{"formula": "Cu1 Ni2 Y2", "sg": "#71", "xc": "HSEsol", "V/N [Å³ per atom]": 17.4}
{"formula": "H6 Rb3 Rh1", "sg": "#225", "xc": "LDA (VWN)", "calculated E_g [eV]": 2.80}
{"formula": "FeNi3Al4", "sg": "P4/mmm", "case": "+2.4% biaxial strain in the (100) plane, other dimensions held", "xc": "HSE06 hybrid DFT", "lowest optical phonon frequency at Γ (imaginary shown as negative) [cm^-1]": 115.8}
{"formula": "Al3 As3 Bi1 Ga1", "sg": "#160", "xc": "DFT-LDA", "calculated direct gap E_g,dir [eV]": 0.158}
{"formula": "Cd2 S3 Se2 Zn3", "sg": "#160", "xc": "HISS+SOC", "calculated direct gap E_g,dir [eV]": 2.037, "reciprocal of the direction-averaged inverse hole effective mass [m_e]": 0.417}
{"formula": "InMnVH6", "sg": "P312", "xc": "PBEsol+DMFT", "largest long-lived d-shell local moment in the paramagnetic state [μB]": 0.967, "largest unscreened (instantaneous) d-shell local moment [μB]": 1.918}
{"formula": "Ga1 In1 S1 Se2 Te1 Zn1", "sg": "#1", "xc": "r2SCAN meta-GGA", "calculated E_g [eV]": 1.63}
{"formula": "Ba2 O1 S3 Ti1", "sg": "#71", "xc": "r2SCAN+D3(BJ)", "reciprocal of the direction-averaged inverse hole effective mass [m_e]": 0.632}
{"formula": "Cl6 Cs1 Pb1 Tl1", "sg": "#149", "xc": "DFT-LDA", "one-third of the trace of the high-frequency dielectric tensor": 3.062, "n_avg (long-wavelength limit, mean over directions)": 1.750}
{"formula": "Cd1 Hf1 N2", "sg": "#122", "xc": "r2SCAN meta-GGA", "lowest optical phonon frequency at Γ (imaginary shown as negative) [cm^-1]": 103.0, "one-third of the trace of the high-frequency dielectric tensor": 6.196, "n_avg (long-wavelength limit, mean over directions)": 2.489, "double refraction (n_e − n_o)": 0.029}
{"formula": "Hg1 Mg3 Mn2 Te6", "sg": "#156", "xc": "HSE06 hybrid DFT", "remark": "not the ground state", "V/N [Å³ per atom]": 33.7}
{"formula": "Ga1 O4 Sb1", "sg": "#13", "xc": "r2SCAN meta-GGA", "V/N [Å³ per atom]": 10.6}
{"formula": "Ga4 Ti1 V2", "sg": "#139", "xc": "SevenNet-l3i5 (machine-learned potential)", "arithmetic mean of the Voigt and Reuss shear moduli [GPa]": 54.49, "Young's modulus (Voigt–Reuss–Hill average) [GPa]": 143.0, "elastic modulus C11 [GPa]": 181.9, "elastic modulus C12 [GPa]": 116.6, "elastic modulus C13 [GPa]": 84.77, "elastic modulus C33 [GPa]": 206.5}
{"formula": "B1 C3 Fe4 Y4", "sg": "#107", "xc": "DFT (PBEsol)", "polycrystalline longitudinal elastic wave velocity v_l [km s⁻¹]": 5.603, "transverse sound velocity v_t of the polycrystalline aggregate [km s⁻¹]": 3.337, "elastic Debye temperature θ_D [K]": 449.6}
{"formula": "c-BN", "case": "ε_[001] = -2.4%, uniaxial", "xc": "PET-MAD-S 1.6 (machine-learned potential)", "strain energy [meV per atom]": 6.765, "σ_uniaxial (tensile > 0) [GPa]": -15.35}
{"formula": "Cs2 H6 Na1 Sc1", "sg": "#225", "xc": "RPA@r2SCAN", "E_form [eV/atom]": -0.40}
{"formula": "Ge1 Si1 Ta2 Ti2", "sg": "#99", "xc": "r2SCAN meta-GGA", "lowest optical phonon frequency at Γ (imaginary shown as negative) [cm^-1]": 75.90}
{"formula": "K2 O4 Te1", "sg": "#139", "xc": "HSE06 hybrid DFT", "calculated E_g [eV]": 3.09}
{"formula": "NbTi3Ge2", "sg": "I4mm", "xc": "HSE06 hybrid DFT", "E_form [eV/atom]": -0.61}
{"formula": "Ba2RuN2", "sg": "I4/mmm", "xc": "SCAN", "E_form [eV/atom]": -0.59}
{"formula": "Hf1 S2 Sn1 Te2", "sg": "#156", "xc": "HSE06+D3(BJ)", "remark": "without LO-TO splitting", "highest phonon wavenumber at q = 0 (without LO–TO splitting) [cm^-1]": 318}
{"formula": "CuSbSe", "sg": "Pnma", "xc": "PBEsol+U", "remark": "doubtful: the gap is so narrow that the bands may be crossed or inverted", "calculated E_g [eV]": 0.10}
{"formula": "S1 Zn1", "sg": "#160", "case": "lattice fixed to that of ZnSe", "xc": "DFT (PBEsol)", "remark": "without LO-TO splitting", "highest phonon wavenumber at q = 0 (without LO–TO splitting) [cm^-1]": 279, "observed": "unstrained S1 Zn1 (F-43m): highest zone-centre phonon = 278 cm⁻¹ (at 16 K, by Raman scattering)"}
{"formula": "Ag1 Pd1 Y2", "sg": "#123", "xc": "HSE06 hybrid DFT", "calculated E_g [eV]": 0.00}
{"formula": "Br1 I2 La1", "sg": "#63", "case": "(010) in-plane biaxial strain of +3%", "xc": "optB88-vdW", "strain energy [meV per atom]": 13.24, "mean biaxial stress (tension positive) [GPa]": 1.783}
{"formula": "Fe1 Nb2 Pt1 Sn2", "sg": "#122", "case": "(100) in-plane biaxial strain of -3%", "xc": "PET-OMat-S (machine-learned potential)", "lowest optical phonon frequency at Γ (imaginary shown as negative) [cm^-1]": 87.77}
{"formula": "K3 S3 Sb1", "sg": "#160", "xc": "r2SCAN meta-GGA", "E_form [eV/atom]": -1.12}
{"formula": "Al1 B1 N2", "sg": "#31", "xc": "r2SCAN meta-GGA", "lowest optical phonon frequency at Γ (imaginary shown as negative) [cm^-1]": 295.1, "Tr(κ_L)/3 at 300 K [W/(m·K)]": 58.71, "directionally averaged lattice thermal conductivity at 300 K without isotope scattering [W/(m·K)]": 59.93}
{"formula": "Cl2 F1 Pb1", "sg": "#139", "xc": "HSE06 hybrid DFT", "reciprocal of the direction-averaged inverse hole effective mass [m_e]": 0.488}
{"formula": "Ag1 Hf1 Zn1 Zr1", "sg": "#99", "case": "lattice fixed to that of HfZrAuAg", "xc": "HSE06 hybrid DFT", "density of states within about 0.2 eV of the Fermi energy [states/eV per atom]": 0.258, "mean Fermi speed [10⁵ m/s]": 6.462}
{"formula": "CsBiSeTe", "sg": "R3m", "xc": "mBEEF", "calculated E_g [eV]": 1.30}
{"formula": "ZrV3B4", "sg": "Pmm2", "xc": "PET-OMat-S (machine-learned potential)", "E_form [eV/atom]": -0.73}